Computed values

CdSbO₂F (P2₁/m) by HSE06 -> computed E_gap 3.20 eV
CaLaIrRuSn₂ (Pmm2) by r2SCAN-L -> atomic volume 24.4 Å^3/atom
AgHg₂BTe₄ (I-4) by TASK (remark: doubtful: the gap is so narrow that the bands may be inverted) -> harmonic average of the effective mass of holes over crystal directions 0.074 m0
In₃AlAs₂Sb₂ (Cmm2), uniaxial strain ∥ [010]: +1%, transverse dimensions constant by GGA-PBEsol -> lowest zone-center optical phonon frequency (negative if imaginary) 41.72 cm⁻¹
3R-copper indium oxide by AFQMC -> cohesive energy (E_coh) 4.333 eV atom⁻¹
CdZn₅Se₆ (R3m) by r²SCAN -> lowest zone-center optical phonon frequency (negative if imaginary) 27.82 cm⁻¹, mean phonon thermal conductivity κ_ph at a temperature of 300 K 7.688 W/m·K, κ_lat ⊥ c at 300 K 8.741 W/m·K, lattice thermal conductivity parallel to c (300 K) 5.582 W/m·K, directionally averaged lattice thermal conductivity at 300 K without isotope scattering 7.982 W/m·K; vs lab value: CdZn5Se6 (alloy, F-43m): thermal conductivity 3.946 W/(m K) (295 K, photopyroelectric diffusivity and effusivity)
Sr3BaS4 (Pm-3m) by rev-vdW-DF2 (remark: without LO-TO splitting) -> top zone-centre optical mode 234 cm⁻¹
BaMgSe₂ (Cmcm) by HSE06 -> calculated density 4.457 g/cm3, mean nearest-neighbour (NN) spacing 2.742 Å, unit cell dimension a 4.314 Å, unit cell dimension b 14.70 Å, lattice parameter c 7.508 Å, ⟨d⟩ from the Se site to its 2 NNs 2.557 Å